First-principles data

Q: What does PBEsol give for Al$_{2}$InYN$_{4}$ (I$\bar{4}$) ((001) plane strained biaxially by +4.5%, remaining dimensions unchanged) (remark: without LO-TO splitting)?
A: The highest Γ-point phonon frequency is 592 1/cm.

Q: What does r2SCAN give for Cd$_{2}$MgSTe$_{2}$ (P3m1) (remark: without LO-TO splitting)?
A: The highest Γ-point phonon frequency is 274 1/cm.

Q: What does PBEsol give for ZrNiF$_{6}$ (R$\bar{3}$) (remark: without LO-TO splitting)?
A: The highest Γ-point phonon frequency is 651 1/cm.

Task: estimate the SevenNet-l3i5 (machine-learned potential) result for ZnPtSr (P6$_{3}$/mmc) (fixed BaPtZn cell) (remark: without LO-TO splitting).
Answer: highest Γ-point phonon frequency 144 1/cm

Task: estimate the r2SCAN result for Y$_{2}$SbSe (R$\bar{3}$m) (remark: without LO-TO splitting).
Answer: highest Γ-point phonon frequency 188 1/cm

Task: estimate the r2SCAN result for Ca$_{2}$SrBaSb$_{2}$O (I4mm) ((001) in-plane biaxial strain of -1.2%) (remark: without LO-TO splitting).
Answer: highest Γ-point phonon frequency 305 1/cm

Q: What does r2SCAN give for ZnCdMg$_{2}$S$_{4}$ (P3m1) (remark: without LO-TO splitting)?
A: The highest Γ-point phonon frequency is 399 1/cm.

Q: What does r2SCAN give for InCu2Bi (Pm) (at 8 GPa) (remark: without LO-TO splitting)?
A: The highest Γ-point phonon frequency is 215 1/cm.

Task: estimate the PBEsol result for PdYAs (P6$_{3}$mc) (remark: without LO-TO splitting).
Answer: highest Γ-point phonon frequency 220 1/cm

Q: What does HSE06+D3(BJ) give for Zn$_{2}$MgCl$_{6}$ (C2/m) (fixed MgCd$_{2}$Cl$_{6}$ cell) (remark: without LO-TO splitting)?
A: The highest Γ-point phonon frequency is 302 1/cm.

Q: What does PET-OMat-S (machine-learned potential) give for Cu5Si (P-62m) (remark: without LO-TO splitting)?
A: The highest Γ-point phonon frequency is 280 1/cm.

Q: What does r2SCAN give for Li$_{4}$Cs$_{4}$Te$_{3}$Se (I4mm) (remark: without LO-TO splitting)?
A: The highest Γ-point phonon frequency is 319 1/cm.

Task: estimate the PET-OMat-S (machine-learned potential) result for Y3Au2In (P4/mmm) (+1% biaxial strain in the (100) plane) (remark: without LO-TO splitting).
Answer: highest Γ-point phonon frequency 152 1/cm

Q: What does PBEsol give for CsLuO2 (P63/mmc) (remark: without LO-TO splitting)?
A: The highest Γ-point phonon frequency is 476 1/cm.

Q: What does PBEsol give for Ca$_{5}$SrP$_{3}$At$_{3}$ (Cm) (remark: without LO-TO splitting)?
A: The highest Γ-point phonon frequency is 265 1/cm.

Q: What does PBEsol give for Sn$_{3}$AgBa (I4mm) (remark: without LO-TO splitting)?
A: The highest Γ-point phonon frequency is 167 1/cm.

Q: What does HSE06 give for Zr$_{2}$HfC$_{3}$ (P3m1) (remark: without LO-TO splitting)?
A: The highest Γ-point phonon frequency is 688 1/cm.

Q: What does PBEsol give for stannite SnZnCu$_{2}$S$_{4}$ (+2.25% strain along [100], no Poisson relaxation) (remark: without LO-TO splitting)?
A: The highest Γ-point phonon frequency is 332 1/cm.
Measurements on unstrained SnZnCu2S4 (I-4) find a highest zone-centre phonon of 352 cm⁻¹ (single crystal, polarised Raman scattering).

Task: estimate the PBEsol result for Cu$_{2}$ZrHf (P4mm) (remark: without LO-TO splitting).
Answer: highest Γ-point phonon frequency 206 1/cm

Q: What does r2SCAN+D3(BJ) give for F (R$\bar{3}$m) (P = 4.5 GPa) (remark: without LO-TO splitting)?
A: The highest Γ-point phonon frequency is 1035 1/cm.

Task: estimate the PET-OMat-S (machine-learned potential) result for NiRuCa$_{2}$Ge$_{2}$ (P$\bar{4}$m2) (remark: without LO-TO splitting).
Answer: highest Γ-point phonon frequency 251 1/cm

Task: estimate the PET-OMAD-S (machine-learned potential) result for NiCoHfSi$_{3}$ (R3m) ((0001) in-plane biaxial strain of +1%) (remark: without LO-TO splitting).
Answer: highest Γ-point phonon frequency 347 1/cm

Q: What does r2SCAN give for HgSb2Se2Cl2 (C2/m) (+2.4% biaxial strain in the (001) plane, other dimensions held) (remark: without LO-TO splitting)?
A: The highest Γ-point phonon frequency is 218 1/cm.

Q: What does r2SCAN give for AsTe$_{3}$ (P4/mmm) (remark: without LO-TO splitting)?
A: The highest Γ-point phonon frequency is 167 1/cm.

Task: estimate the HISS result for CuRbCs$_{4}$O$_{2}$Te (P4/mmm) (+1.12% shear deformation between [110] and [001]) (remark: without LO-TO splitting).
Answer: highest Γ-point phonon frequency 622 1/cm

Q: What does PET-OMAD-S+D3(BJ) (machine-learned potential) give for Zn$_{3}$Pb$_{2}$STe$_{4}$ (R3m) (remark: without LO-TO splitting)?
A: The highest Γ-point phonon frequency is 272 1/cm.

Q: What does EAM (force field) give for AgAu$_{2}$Cu$_{2}$ (C2/c) ((001) in-plane biaxial strain of -0.75%) (remark: without LO-TO splitting)?
A: The highest Γ-point phonon frequency is 199 1/cm.

Q: What does LDA give for AlGaSb$_{2}$ (Pmc2$_{1}$) (remark: without LO-TO splitting)?
A: The highest Γ-point phonon frequency is 326 1/cm.

Q: What does r2SCAN give for Sr4Mg2Sb3As (Cm) (remark: without LO-TO splitting)?
A: The highest Γ-point phonon frequency is 259 1/cm.

Q: What does PBEsol give for CsRbAu2Cl2F4 (Cm) (remark: without LO-TO splitting)?
A: The highest Γ-point phonon frequency is 582 1/cm.

Task: estimate the r2SCAN result for ZrKPO$_{5}$ (C2/c) (remark: without LO-TO splitting).
Answer: highest Γ-point phonon frequency 1062 1/cm

Task: estimate the rVV10 result for BiBr$_{3}$ (C2/m) ((001) plane strained biaxially by +1%, remaining dimensions unchanged) (remark: without LO-TO splitting).
Answer: highest Γ-point phonon frequency 156 1/cm